When In1 O4 Ta1 in Cmmm ((001) plane strained biaxially by +3%) is calculated with DFT-HSE06, the lattice constant a is 6.950 Å, the lattice constant b is 7.208 Å, the lattice constant c is 3.091 Å, the density is 7.716 g/cm³, the mean distance to the nearest neighbour is 2.024 Å and the shortest distance from In to its first shell of neighbours is 2.138 Å.
When Pt1 Zn1 Zr1 in Cmcm is calculated with DFT-r2SCAN, the density of states within about 0.2 eV of the Fermi level is 0.490 states/eV per atom, the Drude plasma energy (mean over directions) is 4.411 eV and the resistivity times mean free path, ρλ (mean over directions) is 12.99 10⁻¹⁶ Ω m².
When Al2 Ti3 W1 in P3̄m1 is calculated with DFT-PBEsol (remark: without LO-TO splitting), the highest zone-center phonon frequency is 377 cm⁻¹.
We ran BEEF-vdW on Ru2 Si2 Sr1 Y1 in P4mm and found that its density of states within about 0.2 eV of the Fermi level is 0.707 states/eV per atom.
We ran DFT-PBEsol on Hg1 Sb4 Sn2 Zn1 in I4̄ and found that its elastic constant C44 is 25.71 GPa, its Poisson's ratio (Hill average) is 0.310, its longitudinal speed of sound in a polycrystal is 3.378 km/s, its transverse speed of sound in a polycrystal is 1.773 km/s and its elastic Debye temperature is 184.8 K.
We ran B1WC on As1 Cd1 Ge2 Mg1 P3 in P1 (under uniaxial strain of +4.5% in the [010] direction, other dimensions fixed) and found that its calculated band gap is 1.53 eV.
When AlSb in F-43m is calculated with PET-OMat-S+D3(BJ) (machine-learned potential), the volume is 29.1 Å³ per atom. Experimentally, AlSb (F-43m) has a volume of 28.86 Å³/atom (diffraction).
We ran r2SCAN+SOC on Rh1 Ta5 in P4/mmm ((001) plane strained biaxially by -2%) and found that its density of states within about 0.2 eV of the Fermi level is 0.762 states/eV per atom and its mean in-plane stress, positive in tension is -6.141 GPa.
We ran DFT-r2SCAN on Cl6 Cs2 K1 Lu1 in Fm3̄m and found that its density is 3.375 g/cm³, its mean distance to the nearest neighbour is 2.884 Å, its lattice constant a is 11.09 Å and its mean distance from the Lu site to its 6 nearest neighbours is 2.574 Å. In the lab, Cl6 Cs2 K1 Lu1 (Fm-3m) shows a = 11.027 Å (elpasolite (cubic K2NaAlF6 type), powder X-ray diffraction).
When Sr2Ni3 in P-3m1 is calculated with OFR2, the formation energy is -0.08 eV per atom.
We ran PET-MAD-S 1.6 (machine-learned potential) on Y2C3N6 in C2/m and found that its bulk modulus is 103 GPa.
We ran DFT-r2SCAN on FeB-type MnB (remark: without LO-TO splitting) and found that its highest zone-center phonon frequency is 777 cm⁻¹.
We ran HSE12+SOC on SrRuCoAs2 in I-4m2 and found that its volume is 18.7 Å³ per atom.
We ran DFT-r2SCAN on Cd2 Mg1 S4 Zn1 in R3m (remark: without LO-TO splitting) and found that its highest zone-center phonon frequency is 378 cm⁻¹.
When ordered Ga₀.₂Al₀.₈P in I4̄ ((001) plane strained biaxially by +0.8%) is calculated with DFT-PBEsol, the volume is 20.6 Å³ per atom.
When La2B2O4SeS in Cm is calculated with SevenNet-0 (machine-learned potential), the bulk modulus is 45 GPa.